Calculated properties

Li in Cmcm by DFT-PBE -> volume 20 Å³/atom; vs measured: Li (Im-3m): volume = 21.05 Å³/atom (20 K, diffraction)
Bi2Sb2Te5Se(010) in Cm, #8, 4.3 Å film by DFT-PBE -> ionization energy 5.0 eV
titanium orthosilicate(010) in Cmmm, #65, 9.4 Å film by MACE-MPA-0 (machine-learned potential) -> surface energy 0.9 J/m2
IrCo3Si4 in R3, #146, neutral cobalt vacancy defect, 32-atom cell by DFT-PBEsol -> mean outward shift of the defect site's first shell of neighbours -0.029 Å, largest shift of a host atom 0.100 Å